Hf1 O3 Sr1 in Pnma
functional: HSE06 hybrid DFT
computed band gap: 5.86 eV
experimental value: Hf1 O3 Sr1 (Pnma): band gap = 6.1 eV (film, spectroscopic ellipsometry)

TiTa2Co3Si2P in Imm2
functional: HSE06 hybrid DFT
computed band gap: 1.88 eV